* PdAl (space group R-3m): LAK volume per atom 14.8 Å3/atom
* rutile-type ZrO2 (space group P42/mnm), +2% biaxial strain in the (001) plane: r2SCAN energy relative to the unstrained structure 10.42 meV/atom, average in-plane normal stress (+ tensile, − compressive) 6.577 GPa
* 2H-InAs: PET-OMat-S (machine-learned potential) volume per atom 29.7 Å3/atom [expt.: InAs (F-43m): volume 27.79 Å³/atom (diffraction)]
* Cd4Hg2Se2TeS3 (space group C2), pressurized to 6 GPa: Stillinger-Weber (force field) frequency of the lowest Γ-point optical mode (negative values denote imaginary frequencies) 69.48 cm⁻¹
* LiLuC (space group F-43m): HSE06 m_e* 0.77 m_e
* Ni2Al (space group Cmc21), at 10 GPa: r2SCAN first-shell Al bond distance (max.) 2.529 Å, relative volume variation -4.980 %
* AgNi (space group Pm-3m): r2SCAN enthalpy of formation 0.37 eV per atom
* ordered Mg0.75Zn0.25O (space group P-43m): PBEsol v_t (polycrystal) 3.536 km s⁻¹, Debye temperature from elastic constants 518.3 K
* SrOs2O6 (space group P-31m): SevenNet-l3i5 (machine-learned potential) frequency of the lowest Γ-point optical mode (negative values denote imaginary frequencies) 98.97 cm⁻¹
* MgHfAu4Zn2 (space group P4/mmm): PBEsol frequency of the lowest Γ-point optical mode (negative values denote imaginary frequencies) 28.53 cm⁻¹
* Cd4Hg2STe5 (space group P3m1): r2SCAN+SOC (remark: doubtful: it includes the strain energy of another functional's geometry) enthalpy of formation -0.44 eV per atom
* Y2WMo (space group P4mm): HSE06 (remark: doubtful: it includes the strain energy of another functional's geometry) enthalpy of formation 0.27 eV per atom
* Lu2Si2O7 (space group P21/c): r2SCAN static dielectric constant ε_0 9.0
* CoSnSb (space group F-43m): HSE06 calculated bandgap energy 0.00 eV
* CsKAuSb (space group P21/m): r2SCAN volume per atom 38.0 Å3/atom
* MgPd2Ga (space group P4/mmm): PBEsol volume per atom 14.7 Å3/atom